BN, atomically thin sheet by LAK → minimum optical phonon frequency ω_min at the Γ point (imaginary modes negative) 826.4 cm-1
rutile-type CaBr₂ by PBE+D3(BJ) → static dielectric constant κ 7.7
MoReS₄, atomically thin sheet, +1.6% biaxial strain in its plane by PBE → average nearest-neighbor distance 2.395 angstrom, geometric thickness (center to center of the outermost atoms) 3.176 angstrom, smallest first-neighbour distance of molybdenum 2.406 angstrom, maximum first-shell Mo–neighbour separation r_max 2.472 angstrom
ordered MoReS₂.₅Se₁.₅ in Pm by PBE+D3(BJ) → heat of formation -0.60 eV atom⁻¹
YSc₂GaN₄ in I4/mmm by PBE → unit cell dimension a 4.655 angstrom, lattice constant c 8.917 angstrom, crystal density 5.236 g cm⁻³, average nearest-neighbor distance 2.197 angstrom
ordered Si₀.₅Ge₀.₅ in P3m1, +1% uniaxial strain along [0001] by PET-OMAD-S (machine-learned potential) → atomic volume 21.4 Å3/atom
VNi₂Pb in Fm3̄m by revPBE → density of states N(E) averaged over approximately EF ± 0.2 eV 1.400 states/eV per atom, mean carrier speed at the Fermi energy 1.727 10⁵ m/s, spin polarisation of the electronic states near the Fermi level 47.09 %, maximum site-projected spin moment 1.743 μ_B
CsMn₂F₆ in Fd3̄m by PBE+U → heat of formation -2.97 eV atom⁻¹
InGaAlP3 in P3m1 by r2SCAN → minimum optical phonon frequency ω_min at the Γ point (imaginary modes negative) 63.20 cm-1
chalcopyrite CuAlS₂ in I4̄2d, +1% uniaxial strain along [001] by PBE → mean lateral strain ε_lat -0.385 %
CuSn in P6/mmm, +2.4% biaxial strain in the (0001) plane by RPBE → atomic volume 20.9 Å3/atom [lab value: unstrained CuSn (P63/mmc): volume 19.33 Å³/atom (diffraction)]
GaAlBAs₃ in P3m1 by SevenNet-0 (machine-learned potential) → incompressibility 72 GPa